trigonal CoPt2Ni (P3m1), ε_biax = +1.5% in the (0001) plane
functional: PBEsol
magnetic moment: 0.8 μ_B/atom

Fe3Co2Mn (Cmmm)
functional: PBEsol
magnetic moment: 2.1 μ_B/atom

monoclinic YV4Ag3O12 (C2/m)
functional: r2SCAN
magnetic moment: 0.0 μ_B/atom

CrNb3S6 (P6322)
functional: PBE
magnetic moment: 0.3 μ_B/atom
expt.: saturation moment per atom 0.268 μB (sqrt3 x sqrt3 Cr-intercalated 2H-NbS2, single crystal, 2 K, M(H) magnetometry)

rhombohedral BiRuLa2O6 (R3), at a pressure of 5 GPa
functional: HSE06
magnetic moment: 0.1 μ_B/atom

monoclinic EuGaO3 (C2/m), [100] axis strained uniaxially by +1.6%
functional: HSE06
magnetic moment: 1.2 μ_B/atom

NbV2MoO6 (R3)
functional: SCAN
remark: doubtful
magnetic moment: 0.3 μ_B/atom

cubic CoPdAuIn (F-43m), at a pressure of 4 GPa
functional: PBE
magnetic moment: 0.4 μ_B/atom